Calculated properties

According to MACE-MPA-0 (machine-learned potential), hexagonal ordered Si<sub>0.25</sub>Ge<sub>0.75</sub> (No. 187) (remark: without LO-TO splitting) has a highest zone-center phonon of 392 cm-1.
At the DFT-PBEsol level, cubic hafnium nitride (HfN) (No. 225) (constrained to the TiN lattice) (remark: without LO-TO splitting) shows a highest zone-center phonon of 715 cm-1.
According to DFT (LDA), orthorhombic IrWS (No. 31) has a density of 13.35 g/cm³, a mean distance to the nearest neighbour of 2.332 Å, a lattice constant a of 3.675 Å, a lattice constant b of 5.583 Å, a lattice constant c of 4.948 Å and a mean distance from the W site to its 4 nearest neighbours of 2.486 Å.
At the MACE-MPA-0 (machine-learned potential) level, rhombohedral WNbCSi (No. 160) (+1.2% isotropic strain within the (0001) plane) shows an energy relative to the unstrained cell of 2.562 meV/atom and a mean in-plane stress, positive in tension of 2.491 GPa.
According to DFT-PBEsol, monoclinic ordered Hf<sub>0.4</sub>Zr<sub>0.6</sub>O<sub>2</sub> (No. 12) (+3% shear, axes [001] and [010]) has a calculated smallest direct gap of 3.593 eV.
At the DFT-PBE level, orthorhombic Ca<sub>2</sub>ZrTiO<sub>6</sub> (No. 38) shows a volume of 14 Å³/atom.
At the DFT-PBEsol level, orthorhombic Co<sub>2</sub>PtNi (No. 47) shows a density of 13.16 g/cm³, a mean distance to the nearest neighbour of 2.431 Å, a lattice constant a of 2.577 Å, a lattice constant b of 3.583 Å, a lattice constant c of 5.077 Å and a mean distance from the Ni site to its 12 nearest neighbours of 2.518 Å.
At the DFT (r2SCAN) level, monoclinic YGa<sub>4</sub>N<sub>5</sub> (No. 12) shows a density of 6.883 g/cm³, a mean distance to the nearest neighbour of 2.064 Å, a lattice constant a of 10.20 Å, a lattice constant b of 3.103 Å, a lattice constant c of 7.636 Å and a β of the conventional cell of 119.1 °.
According to rev-vdW-DF2, rocksalt lead telluride (No. 225) (-1.5% isotropic strain within the (110) plane) has a volume of 35 Å³/atom. In the lab, unstrained PbTe (Fm-3m) shows a volume of 33.73 Å³/atom (diffraction).
According to DFT (r2SCAN), tetragonal calcium chloride (CaCl<sub>2</sub>) (No. 136) (under an applied pressure of 6 GPa) has an electron effective mass of 0.79 m_e.
At the DFT-PBEsol level, monoclinic Ti<sub>2</sub>W<sub>3</sub> (No. 12) shows a density of states within about 0.2 eV of the Fermi level of 1.065 states/eV per atom.
At the PET-OMat-S (machine-learned potential) level, Ir2PtNiSi4 (Amm2) shows a shear modulus (Hill average) of 70.31 GPa, a Young's modulus (Hill average) of 188.8 GPa, a Poisson's ratio (Hill average) of 0.343, a longitudinal speed of sound in a polycrystal of 5.054 km/s, a transverse speed of sound in a polycrystal of 2.473 km/s and an elastic Debye temperature of 346.9 K.
At the DFT-PBEsol level, orthorhombic SnSi<sub>2</sub>Ge<sub>3</sub> (No. 21) (remark: doubtful: the gap is so narrow that the bands may be inverted) shows a hole mass (harmonic mean over directions) of 0.075 m_e.
According to GFN1-xTB (tight binding), trigonal silicon carbide (SiC) (No. 156) has an electron effective mass of 0.60 m_e. Experiment gives SiC (alpha, wurtzite, P63mc) an electron mass of 0.6 m_e (300 K).
According to PET-OMat-S (machine-learned potential), orthorhombic Co<sub>4</sub>HfZrSi<sub>4</sub> (No. 65) (+1.8% shear, axes [010] and [100]) has an energy relative to the unstrained cell of 1.440 meV/atom and a shear stress of 1.885 GPa.
At the DFT-PBE level, SnSi5Ge6 (P-4m2) (+2.25% shear strain between [110] and [001]) shows a mean distance to the nearest neighbour of 2.448 Å, a shortest distance from Sn to its first shell of neighbours of 2.603 Å and a longest distance from Sn to its first shell of neighbours of 2.622 Å.
According to MACE-MPA-0 (machine-learned potential), orthorhombic cobalt diantimonide has a volume of 21 Å³/atom.
According to DFT-PBEsol, FeCoB (Cm) (-1.6% uniaxial strain along [010]) has a lattice constant a of 7.108 Å, a lattice constant b of 4.078 Å, a lattice constant c of 7.015 Å, a density of 8.205 g/cm³, a mean distance to the nearest neighbour of 2.089 Å and a shortest distance from B to its first shell of neighbours of 2.018 Å.
According to DFT-PBEsol, monoclinic MgZnSi<sub>2</sub>O<sub>6</sub> (No. 15) has a hole mass (harmonic mean over directions) of 2.474 m_e.
At the DFT-PBEsol level, monoclinic ordered AlP<sub>0.375</sub>As<sub>0.625</sub> (No. 6) ([001] axis strained uniaxially by -1.2%) shows a hole mass (harmonic mean over directions) of 0.281 m_e, an energy relative to the unstrained cell of 1.297 meV/atom and a uniaxial stress, positive in tension of -1.536 GPa.
According to PET-OMat-S (machine-learned potential), tetragonal Rb<sub>2</sub>InScSe<sub>4</sub> (No. 121) has a bulk modulus of 19 GPa.
According to DFT-PBE, w-indium nitride has a volume of 16 Å³/atom. When it is measured, the volume is 15.39 Å³/atom (diffraction).
At the WC level, rhombohedral CuCdC<sub>2</sub>O<sub>6</sub> (No. 148) (remark: doubtful: it includes the strain energy of another functional's geometry) shows a formation energy of -1.1 eV/atom.
According to rSCAN, monoclinic TaWGe<sub>2</sub>Si<sub>2</sub> (No. 5) (remark: doubtful: it includes the strain energy of another functional's geometry) has a formation energy of -0.1 eV/atom.